First-principles data

## TlNaTeBr4Cl2 (No. 5)
PBEsol results
volume: 34.0 Å³/atom

## InAl2GaAsBi3 (Pm), at 2 GPa
PET-MAD-S 1.6 (machine-learned potential) results
volume: 29.9 Å³/atom

## β-SrSi2 (I41/amd)
OFR2 results
volume: 22.4 Å³/atom
expt.: volume = 22.63 Å³/atom (diffraction)

## IrPt4 (No. 87)
MS-B86bl results
volume: 14.7 Å³/atom

## ilmenite-type LiNbO3 (R-3), +1% biaxial strain in the (11-20) plane
r2SCAN results
volume: 11.3 Å³/atom
expt.: unstrained LiNbO3 (R-3): volume = 11.26 Å³/atom (diffraction)

## Mg6InSn (No. 123)
r2SCAN results
volume: 22.2 Å³/atom

## Y2SSe2 (No. 71), -3% biaxial strain in the (100) plane
PBEsol results
volume: 25.5 Å³/atom

## Ti3Te5Se (No. 146)
vdW-DF-cx results
volume: 25.0 Å³/atom

## Tl2SnSTe2 (No. 156)
rev-vdW-DF2 results
volume: 30.7 Å³/atom

## WRu2Ni (No. 123), -2% uniaxial strain along [001]
HSE06 results
volume: 13.1 Å³/atom

## BaGeF6 (No. 166)
PET-MAD-S 1.6 (machine-learned potential) results
volume: 13.8 Å³/atom
expt.: volume = 13.63 Å³/atom (diffraction)

## TaNbW2B2 (No. 6)
PBEsol results
volume: 13.5 Å³/atom